Calculated properties

[DFT-PBE] trigonal NbMoSe3Te (#156) (remark: doubtful: it includes the strain energy of another functional's geometry): formation energy from the elements = -0.61 eV atom⁻¹
[mBJ] tetragonal ScPb2NbO6 (#123): calculated energy gap = 1.95 eV [measured: ScPb2NbO6 (alloy, Pm-3m): band gap = 3.2 eV (optical absorption edge)]
[DFT (r2SCAN)] HfTiO4 (Pmc21), +1.5% biaxial strain in the (100) plane, other dimensions held: electron effective mass m* = 1.36 m0
[DFT-PBEsol] orthorhombic KLaZr2O6 (#25) (remark: doubtful): electron effective mass m* = 0.69 m0
[RPBE+D3] collinsite (Ca2MgH4P2O10): harmonic mean of the directional hole effective masses = 3.075 m0
[PET-OMAD-S (machine-learned potential)] monoclinic NbW2Mo (#12), C2/m-type order, 67% pairs of dissimilar atoms: bulk modulus = 251 GPa
[GLLB-SC] BaAg2SnS4 (I222): electron effective mass m* = 0.35 m0
[DFT-PBE] LiCaMg2 (P4/mmm), +2.4% biaxial strain in the (001) plane: wavenumber of the lowest-lying optical phonon at the Brillouin zone centre (negative if imaginary) = 139.7 cm⁻¹
[MACE-MPA-0 (machine-learned potential)] trigonal TaSiC2 (#156): wavenumber of the lowest-lying optical phonon at the Brillouin zone centre (negative if imaginary) = 27.46 cm⁻¹
[DFT-PBEsol] HgZnSSe (R3m), at 1 GPa: cell volume per atom = 23.4 Å³ per atom
[DFT-PBE] Ge3Si3N8 (Pm), -1% uniaxial strain along [001]: electron effective mass m* = 0.36 m0
[DFT (r2SCAN)] corundum-type In2O3 (R-3c), +3% shear strain between [1-100] and [0001] (remark: doubtful): harmonic mean of the directional hole effective masses = 1.598 m0